Computed values

Formula; Symmetry; Case; Method; Remark; Result; experimental value
L11 PtAg; R-3m; -; EAM (force field); without LO-TO splitting; top optical phonon 186 cm⁻¹; -
InAl2P2As; P3m1, No. 156; -; HSE06@PBE; -; calculated band gap 2.05 eV; -
GaSb; -; uniaxial [001] strain of +2%; SevenNet-l3i5+D3(BJ) (machine-learned potential); -; "energy relative to the unstrained cell 1.149 meV/atom; uniaxial stress, positive in tension 0.680 GPa"; -
GaAlBAs3; P3m1, No. 156; -; PBEsol; doubtful: the gap is so narrow that the bands may be inverted; mean electron mass 0.09 electron masses; -
GaAs; -; pressure: 8 GPa; LDA; -; volume 20.5 Å³ per atom; GaAs (F-43m) at ambient pressure: volume = 22.59 Å³/atom (diffraction)
NiAs-type IrSn; -; biaxially strained by -1.6% in the (0001) plane; PBEsol; -; "resistivity times mean free path, ρλ (in the basal plane) 9.624 10⁻¹⁶ Ω m²; resistivity times mean free path, ρλ (along c) 14.60 10⁻¹⁶ Ω m²; energy relative to the unstrained cell 7.899 meV/atom; mean in-plane stress, positive in tension -4.187 GPa"; -
MgO; -; biaxially strained by +2.4% in the (001) plane; r²SCAN+D3(BJ); -; "energy relative to the unstrained cell 11.66 meV/atom; mean in-plane stress, positive in tension 7.843 GPa"; -
MgSnO3; R-3; on the lattice of MgTiO3; PBEsol; -; mean electron mass 0.33 electron masses; -
NaCl-type LaS; -; -; r²SCAN; -; volume 25.5 Å³ per atom; volume = 24.24 Å³/atom (diffraction)
KTlO2; R-3m; -; PBEsol; without LO-TO splitting; top optical phonon 415 cm⁻¹; -
gamma-TiAl; P4/mmm, No. 123; uniaxial [110] strain of -0.8%; PBEsol; -; "lattice constant a 2.791 Å; lattice constant c 4.042 Å; density 3.949 g/cm³; mean distance to the nearest neighbour 2.791 Å; shortest distance from Ti to its first shell of neighbours 2.791 Å; longest distance from Ti to its first shell of neighbours 2.832 Å"; "TiAl (tetragonal P4/mmm): a = 2.831, c = 4.067 Å (phase in multiphase Ta-doped Ti-Al alloy, XRD Rietveld refinement); unstrained TiAl (γ, P4/mmm): density = 3.83 g/cm³"
WSiAs; P4/nmm, No. 129; in the unit cell of NbSiAs; PBEsol; -; "density of states within about 0.2 eV of the Fermi level 0.512 states/eV per atom; Drude plasma energy (mean over directions) 4.266 eV; Drude plasma energy (in the basal plane) 4.299 eV; Drude plasma energy (along c) 4.200 eV; resistivity times mean free path, ρλ (mean over directions) 12.38 10⁻¹⁶ Ω m²; resistivity times mean free path, ρλ (in the basal plane) 12.31 10⁻¹⁶ Ω m²"; -
SiSe2; P3221; -; SCAN; -; calculated band gap 2.02 eV; SiSe2 (phase not stated): band gap = 2.4 eV
InBPSb; R3m, No. 160; -; PBEsol; -; energy of formation 0.12 eV per atom; -
Ag2HgI4; P-42m, No. 111; -; r²SCANh; -; calculated smallest direct gap 2.017 eV; Ag2HgI4 (I-4): band gap = 2.45 eV (nanostructure, diffuse reflectance)
Hf2VB6; R-3m, No. 166; -; PET-OMAD-S (machine-learned potential); -; "transverse speed of sound in a polycrystal 4.702 km/s; elastic Debye temperature 736.7 K"; -
AlAs; -; uniaxial [001] strain of -1%; PBE+D3; doubtful; volume 22.9 Å³ per atom; unstrained AlAs (F-43m): volume = 22.67 Å³/atom (diffraction)
MgZn2O3; I-4m2; +2% biaxial strain in the (100) plane; LDA; -; "energy relative to the unstrained cell 6.821 meV/atom; mean in-plane stress, positive in tension 4.630 GPa"; -
SrCa3Te4; Pm-3m, No. 221; -; PET-OMAD-S (machine-learned potential); -; volume 32.4 Å³ per atom; -
Mo; -; sheared by +2.25% between the [110] and [001] axes; PBEsol; -; "mean distance to the nearest neighbour 2.682 Å; shortest distance from Mo to its first shell of neighbours 2.682 Å; longest distance from Mo to its first shell of neighbours 2.740 Å"; -
layered LiCoO2; R-3m, No. 166; pressure: 15 GPa; PBEsol; without LO-TO splitting; top optical phonon 630 cm⁻¹; LiCoO2 (rhombohedral layered, R-3m) at ambient pressure: highest zone-centre phonon = 595 cm⁻¹ (Raman spectroscopy)
AlB2-type MgB2; P6/mmm, No. 191; (11-20) biaxial strain, ε_∥ = -2.4%, ε_⊥ = 0; PBEsol; -; "mean distance to the nearest neighbour 1.968 Å; shortest distance from Mg to its first shell of neighbours 2.422 Å; longest distance from Mg to its first shell of neighbours 2.452 Å"; -
RbBr; Fm-3m, No. 225; in the unit cell of RbI; PBE; -; calculated band gap 3.77 eV; unstrained RbBr (rock salt, Fm-3m): band gap = 7.2 eV (mostly low-temperature values)
Mg2STe; P-4m2, No. 115; -; PBE+U; -; calculated band gap 1.66 eV; -
AuCu3-type YIn3; Pm-3m, No. 221; biaxially strained by -0.5% in the (001) plane; PBEsol; -; "density 7.614 g/cm³; mean distance to the nearest neighbour 3.212 Å; shortest distance from Y to its first shell of neighbours 3.212 Å; longest distance from Y to its first shell of neighbours 3.225 Å; strain normal to the (001) plane 0.317 %"; -
α-Sn; Fd-3m; +1% biaxial strain in the (001) plane, other dimensions held; GFN1-xTB (tight binding); -; lowest optical phonon at the zone centre (negative if imaginary) 208.3 cm⁻¹; -
In2NP; P3m1; -; PBEsol; -; bulk modulus 86 GPa; -
antifluorite Na2Se; Fm-3m; -; GLLB-SC; -; hole mass (harmonic mean over directions) 1.085 m_e; -
Ga2NP; P-4m2, No. 115; -; MS2; -; calculated band gap 0.00 eV; -
Ag2AlGaTe4; I-4; -; r²SCAN+rVV10; doubtful: it includes the strain energy of another functional's geometry; energy of formation -0.35 eV per atom; -
NaNGeO; R3m; -; MACE-MPA-0 (machine-learned potential); -; "shear modulus (Hill average) 8.11 GPa; Young's modulus (Hill average) 21.50 GPa; elastic constant C11 41.26 GPa; elastic constant C12 17.00 GPa; elastic constant C13 4.75 GPa; elastic constant C33 48.70 GPa"; -
geikielite (MgTiO3); R-3, No. 148; pressure: 7.5 GPa; PBEsol; without LO-TO splitting; top optical phonon 730 cm⁻¹; MgTiO3 (R-3) at ambient pressure: highest zone-centre phonon = 714 cm⁻¹ (powder, 293 K, Raman spectroscopy)